According to DFT-HSE06, R-diniobium pentoxide has a shortest distance from O to its first shell of neighbours of 1.756 Å and a longest distance from O to its first shell of neighbours of 2.185 Å.
Measurements on C22H14N2 (P21/c) find a volume of 9.59 Å³/atom (293 K, diffraction). At the rVV10 level, C22H14N2 (P21/c) shows a volume of 9.1 Å³ per atom.
At the PBEsol+D3(BJ) level, C$_4$H$_4$O$_2$ (P2$_1$) (under 0.5 GPa) (remark: doubtful) shows a hole mass (harmonic mean over directions) of 2.889 m_e.
At the DFT-PBEsol level, W$_2$MoSiC$_4$ (P3m1) (P3m1-type order, 30% pairs of dissimilar atoms) shows a density of states within about 0.4 eV of the Fermi level of 0.506 states/eV per atom, a highest zone-centre vibration of the computed cell of 765.0 cm⁻¹ and an energy relative to the P3m1 order with 20% unlike pairs of -0.075 meV/atom.
According to r²SCAN+D3(BJ), ordered AlSe$_{0.75}$S$_{0.25}$ (P3m1) has a volume of 24.0 Å³ per atom.
Measurements on unstrained La2Si2O7 (P-1) find a volume of 13.17 Å³/atom (diffraction). At the DFT-PBEsol level, H-type lanthanum pyrosilicate (P-1) (ε_[010] = +0.8%, uniaxial) shows a volume of 13.1 Å³ per atom.
According to DFT (LDA), KGeO (I4/mmm) has a density of states within about 0.2 eV of the Fermi level of 0.333 states/eV per atom.
In the lab, unstrained Sc2O3 (Ia-3) shows a band gap of 6.0 eV (approximate). At the DFT-HSE06 level, scandium sesquioxide (Pbca) (ε$_{biax}$ = +1.2% in the (100) plane) shows a calculated smallest direct gap of 5.797 eV, an energy relative to the unstrained cell of 3.267 meV/atom and a mean in-plane stress, positive in tension of 3.760 GPa.
According to vdW-DF-cx, Au$_6$Pd$_2$Sn$_3$Sb (Pmm2) (lattice fixed to that of Ni$_6$Pd$_2$Sn$_3$Sb) has a density of states within about 0.4 eV of the Fermi level of 0.347 states/eV per atom.
At the optB88-vdW level, C$_6$H$_9$N$_5$Pd (P-1) (under 8 GPa) shows a calculated smallest direct gap of 2.499 eV.
At the DFT (LDA) level, LaCoIn$_4$ (Cmcm) shows a density of states within about 0.4 eV of the Fermi level of 0.558 states/eV per atom.
As measured, C6H4BCl3N2Se (C2/m) has a = 15.302, b = 7.259, c = 10.037 Å (single crystal, single-crystal X-ray diffraction, on the paper's own axes). According to r²SCAN+D3(BJ), C6H4BCl3N2Se (C2/m) has a lattice constant a of 15.19 Å, a lattice constant b of 7.211 Å, a lattice constant c of 9.994 Å, a density of 2.068 g/cm³, a mean distance to the nearest neighbour of 1.345 Å and a β of the conventional cell of 118.3 °.
At the OFR2 level, In3GaAlSb5 (Imm2) (remark: doubtful: it includes the strain energy of another functional's geometry) shows a formation energy of -0.17 eV per atom.
According to DFT-HSE06, Tl$_2$LiAlH$_6$ (Fm-3m) has a calculated band gap of 1.83 eV.
According to DFT-HSE06, Mg$_2$Sc$_6$O (Fm-3m) (ε$_{biax}$ = -2.4% in the (001) plane) has a calculated band gap of 0.00 eV.
According to MACE-MPA-0 (machine-learned potential), Ta$_3$W$_2$Mo$_3$ (Pmmm) has a volume of 16.6 Å³ per atom.
According to DFT (LDA), Mn2Zr2CSi2 (I4/mmm) has a formation energy of -0.72 eV per atom.
According to DFT-r2SCAN, Pb$_2$SnZr$_3$O$_9$ (P4/mmm) (lattice fixed to that of Pb$_2$SnTi$_3$O$_9$) has a hole mass (harmonic mean over directions) of 0.420 m_e.
At the DFT-r2SCAN level, FeCdSn$_5$ (Ama2) shows a density of 7.535 g/cm³, a mean distance to the nearest neighbour of 2.651 Å, a lattice constant a of 6.686 Å, a lattice constant b of 9.547 Å, a lattice constant c of 10.52 Å and a mean distance from the Sn site to its 11 nearest neighbours of 3.236 Å.
According to PET-MAD-S 1.6 (machine-learned potential), In$_3$GaAl$_2$N$_6$ (P1) has a bulk modulus of 167 GPa.
In the lab, NdGaO3 (Pnma) shows a volume of 11.44 Å³/atom (diffraction). At the MACE-MPA-0 (machine-learned potential) level, NdGaO3 (Pm-3m) shows a volume of 11.7 Å³ per atom.
At the DFT-HSE06 level, Sr4Pt3P (Pmm2) shows a formation energy of -0.94 eV per atom.
According to DFT-r2SCAN, La$_3$Cu (P4/mmm) has a density of 6.501 g/cm³, a mean distance to the nearest neighbour of 3.275 Å, a lattice constant a of 3.683 Å, a lattice constant c of 9.043 Å and a shortest distance from Cu to another atom of 3.139 Å.
According to AM05+SOC, Fe$_2$CuCo$_2$NiGa$_2$ (P-4m2) has a net magnetic moment of 0.90 μB per atom.
According to DFT-PBEsol, Ta$_7$Pd$_6$ (R-3m) (remark: without LO-TO splitting) has a highest zone-center phonon frequency of 338 cm⁻¹.
According to DFT-PBEsol, Co$_5$Fe$_2$ (C2/m) has a mean distance from the Fe site to its 12 nearest neighbours of 2.472 Å.
According to DFT-r2SCAN, Hf$_3$GeN$_2$ (P6$_3$/mmc) has a volume of 13.8 Å³ per atom.
At the DFT-r2SCAN level, NbCo8 (I4/mmm) (on the lattice of NbRu8) shows a net magnetic moment of 1.59 μB per atom.
At the TPSS level, BAlN2 (Pca21) (+3% biaxial strain in the (001) plane) shows a hole mass (harmonic mean over directions) of 0.683 m_e, an energy relative to the unstrained cell of 24.05 meV/atom and a mean in-plane stress, positive in tension of 15.53 GPa.
When SrTiO3 (perovskite) is measured, the band gap is 3.2 eV (approximate value). According to DD-RSH-CAM, strontium titanium trioxide (R3c) has a calculated band gap of 4.46 eV.
According to mBEEF, Ba$_2$PtNiO$_6$ (R-3) (lattice fixed to that of Sr$_2$PtNiO$_6$) has a density of states within about 0.2 eV of the Fermi level of 0.954 states/eV per atom, a spin polarisation near the Fermi level of 11.28 % and a largest spin moment on one atom of 1.336 μB.
At the DFT-PBEsol level, Sr$_4$PbO$_5$ (I4/mmm) shows a formation energy of -2.48 eV per atom.